According to SevenNet-0 (machine-learned potential), SrCa<sub>3</sub>Zn<sub>2</sub>N<sub>4</sub> (Amm2, #38) ((001) in-plane biaxial strain of +1.5%) has an average volume per atom of 18 A^3/atom.
According to GGA-PBE, LaYAl<sub>2</sub>O<sub>6</sub> (P-3m1, #164) has an average volume per atom of 13 A^3/atom.
According to GGA-PBE, FeTaS<sub>4</sub> (Cmmm, #65) ((001) in-plane biaxial strain of +0.5%) has an average volume per atom of 18 A^3/atom.
According to PBE+SOC, Rh (Fm-3m, #225) (at 5 GPa) has an average volume per atom of 14 A^3/atom. As measured, Rh (Fm-3m) at ambient pressure has a volume of 13.75 Å³/atom (diffraction).